PBEsol+D3 predicts that Mg2ZnO3 in P-3m1 (+1% biaxial strain in the (11-20) plane, other dimensions held) has a hole mass (harmonic mean over directions) of 1.067 m_e.

r²SCAN predicts that ZnMgSe2 in P3m1, No. 156 (ε_[11-20] = +2.25%, uniaxial) has a theoretical smallest direct gap of 2.145 eV.

Experimentally, ZnO (wurtzite, P63mc) has a Debye temperature of 416 K (extrapolated to 0 K). r²SCAN predicts that ZnO in P6_3mc, No. 186 has an elastic Debye temperature of 397.0 K.

PW91 predicts that CuAl in R-3m, No. 166 (ε_[0001] = +2.4%, uniaxial) has a density of states within about 0.2 eV of the Fermi level of 0.306 states/eV per atom, a mean Fermi velocity of 9.448 10⁵ m/s, an energy relative to the unstrained cell of 5.445 meV/atom and a uniaxial stress, positive in tension of 5.135 GPa.

GGA-PBEsol predicts that Ni4GeSi3 in Pm, No. 6 (remark: doubtful: it includes the strain energy of another functional's geometry) has a formation energy of -0.51 eV/atom.

GGA-PBE gives ZnSiN2 in R3m, No. 160 (remark: doubtful: it includes the strain energy of another functional's geometry) a formation energy of -0.62 eV/atom.

GGA-PBE predicts that Ru6LaDyC4 in P6/mmm, No. 191 ((11-20) biaxial strain, ε∥ = +3.6%, ε⊥ = 0) has a magnetic moment of 0.40 μB/atom.

GGA-PBEsol gives WMo2O9 in P-3m1, No. 164 (at 5 GPa) a lattice constant a of 5.326 Å, a lattice constant c of 6.522 Å, a density of 5.386 g/cm³, a mean distance to the nearest neighbour of 1.881 Å, a shortest distance from W to its first shell of neighbours of 1.887 Å and a longest distance from W to its first shell of neighbours of 1.887 Å.

r2SCAN+D3(BJ) gives Mo4S5Se3 in P3m1, No. 156 a volume of 18.8 Å³/atom.

In the lab, ZrN (Fm-3m) shows a volume of 11.99 Å³/atom (diffraction). GGA-PBE gives ZrN in P6_3/mmc, No. 194 a volume of 12.0 Å³/atom.

GGA-PBE predicts that Ge3Si3N8 in Pm, No. 6 (+2% (100) biaxial strain) (remark: doubtful) has an energy relative to the unstrained cell of 9.680 meV/atom.

GGA-PBE gives CdCuS2 in P-4m2, No. 115 a volume of 21.6 Å³/atom.

GW (G0W0 from PBE) gives AlYIn2N4 in P3m1, No. 156 a theoretical band gap of 1.21 eV.

GGA-PBEsol predicts that GaNaSe2 in I4/mcm, No. 140 has an elastic constant C13 of 11.12 GPa, an elastic constant C33 of 104.6 GPa, an elastic constant C44 of 13.16 GPa and a Poisson's ratio (Hill average) of 0.295.

GGA-PBE gives AlInScYO6 in R3, No. 146 (uniaxially strained by +3% along [1-100], zero transverse strain) a theoretical band gap of 3.38 eV.

PBE+D3(BJ) gives ScVSe2Te2 in P-6m2 (+1% biaxial strain in the (0001) plane) a volume of 23.4 Å³/atom.

GGA-PBE gives cubic perovskite AlLaO3 (-1% (111) biaxial strain) (remark: doubtful) a hole mass (harmonic mean over directions) of 0.852 m_e.

GGA-PBEsol gives Zn2GeSiN4 in Pc, No. 7 an electron effective mass of 0.26 m_e.

SevenNet-l3i5 (machine-learned potential) predicts that Al3CuNi in P3m1, No. 156 has a volume of 14.3 Å³/atom.

When unstrained RuSrO3 (Pnma) is measured, the ordered moment is 1.4 μB (for Ru, neutron powder diffraction). GGA-PBE gives RuSrO3 in I4/mcm, No. 140 (+1% (001) biaxial strain) a density of states within about 0.2 eV of the Fermi level of 0.455 states/eV per atom, a spin polarisation near the Fermi level of -34.90 %, a largest spin moment on one atom of 1.308 μB, an energy relative to the unstrained cell of 1.958 meV/atom and a mean in-plane stress, positive in tension of 2.662 GPa.

MACE-MPA-0 (machine-learned potential) gives Ga2InLuO6 in Cm, No. 8 a bulk modulus of 122 GPa.

r²SCAN predicts that IrCo2Ni in P3m1 has a density of states within about 0.2 eV of the Fermi level of 0.858 states/eV per atom, a mean Fermi velocity of 3.285 10⁵ m/s, a spin polarisation near the Fermi level of -47.62 % and a largest spin moment on one atom of 1.936 μB.

GGA-PBEsol gives Sn2GeSi3N8 in Pm, No. 6 a formation energy of -0.47 eV/atom.

r²SCAN predicts that BiSb3Se2Te4 in Cm, No. 8 (remark: doubtful: it includes the strain energy of another functional's geometry) has a formation energy of -0.19 eV/atom.

GGA-PBE gives InTl2LiF6 in Fm-3m, No. 225 (ε_[001] = -1%, uniaxial) (remark: without LO-TO splitting) a highest zone-center phonon of 452 cm-1.

PBE+D3(BJ) predicts that ZnSnCd2O4 in Pmm2, No. 25 has a volume of 15.6 Å³/atom.

r²SCAN predicts that In6P2NAs3 in P31m (remark: doubtful: it includes the strain energy of another functional's geometry) has a formation energy of -0.26 eV/atom.

LDA gives K2SeBr6 in Fm-3m, No. 225 (remark: doubtful: it includes the strain energy of another functional's geometry) a formation energy of -1.18 eV/atom.

LDA gives Zn2Na2SiSe in P4mm, No. 99 (remark: doubtful: it includes the strain energy of another functional's geometry) a formation energy of -0.33 eV/atom.

GGA-PBE gives ZrMg4N4 in P-43m, No. 215 a static dielectric constant of 12.2.

PBE+D3(BJ) predicts that MgCdBr2I2 in Pmm2, No. 25 has a volume of 35.9 Å³/atom.

PBE+D3(BJ) predicts that MoTaS2Se2 in P-6m2, No. 187 (-1% (0001) biaxial strain) has a volume of 18.9 Å³/atom.